According to r2SCAN+rVV10, the (001) surface of orthorhombic GeS (Pnma) (ending in S over Ge, from the bulk band edges) has an ionization potential of 5.6 eV. When GeS (orthorhombic (GeS-type, Pnma)) is measured, the ionisation energy is 5.7 eV (photoemission).

At the HSE06 level, the (010) face of Mn2SnS4 (Cmmm) (SnS2 termination above Mn2S2, from the bulk band edges) shows an ionization potential of 6.1 eV.

According to r²SCAN, the (100) face of KAuS5 (Ibam) (4 S termination above S, from the bulk band edges) has an ionization potential of 5.9 eV.

At the HSE06 level, the (01-1) face of In2SiS3 (P-1) (In termination above InS, from the bulk band edges) shows an ionization potential of 4.9 eV.

At the r2SCAN+U level, the (110) face of SrCo(AsO4)(OH) (P2_12_12_1) (O termination above O, Sr and AsO2, from the bulk band edges) shows an ionization potential of 6.3 eV.

At the r²SCAN level, the (100) surface of NaBC4O8 (Cmcm) (ending in O over O and C, from the bulk band edges) shows an ionization potential of 8.0 eV.

According to HSE06, the (10-11) face of Sr4HfO6 (R-3c) (Sr termination above O, from the bulk band edges) has an ionization potential of 5.1 eV.

At the HSE06 level, the (211) face of YWB4 (Pbam) (YWB4 termination above YWB4, from the bulk band edges) shows an ionization potential of 4.4 eV.

At the r²SCAN level, the (101) face of AgMg2InS4 (I-42m) (half a plane of Ag termination above S, from the bulk band edges) shows an ionization potential of 6.3 eV.

At the r²SCAN level, the (110) face of chalcopyrite zinc silicon arsenide (I-42d) (ZnSiAs2 termination above ZnSiAs2, from the bulk band edges) shows an ionization potential of 5.2 eV.

At the r²SCAN level, the (110) surface of wurtzite-stannite Cu2HgGeS4 (Pmn21) (ending in HgS over CuS, from the bulk band edges) shows an ionization potential of 4.9 eV.

According to r2SCAN+rVV10, the (001) face of anti-Ruddlesden-Popper Ca4Sb2O (Ca termination above Sb, from the bulk band edges) has an ionization potential of 4.0 eV.

At the HSE06 level, the (0001) surface of LiMg2RuH7 (P63/mmc) (ending in 3 H over Mg, from the bulk band edges) shows an ionization potential of 6.3 eV.

According to r²SCAN, the (010) surface of Cu2ZnSiS4 (Pc) (ending in CuZnS2 over SiS, from the bulk band edges) has an ionization potential of 5.4 eV.

According to r2SCAN+rVV10, the (010) face of ordered AgTe0.5Se0.5S (Cc) (S termination above Ag, from the bulk band edges) has an ionization potential of 5.9 eV.

At the HSE06 level, the (10-1) face of Ca2ScRuO6 (P2_1/c) (O termination above O and O, from the bulk band edges) shows an ionization potential of 6.4 eV.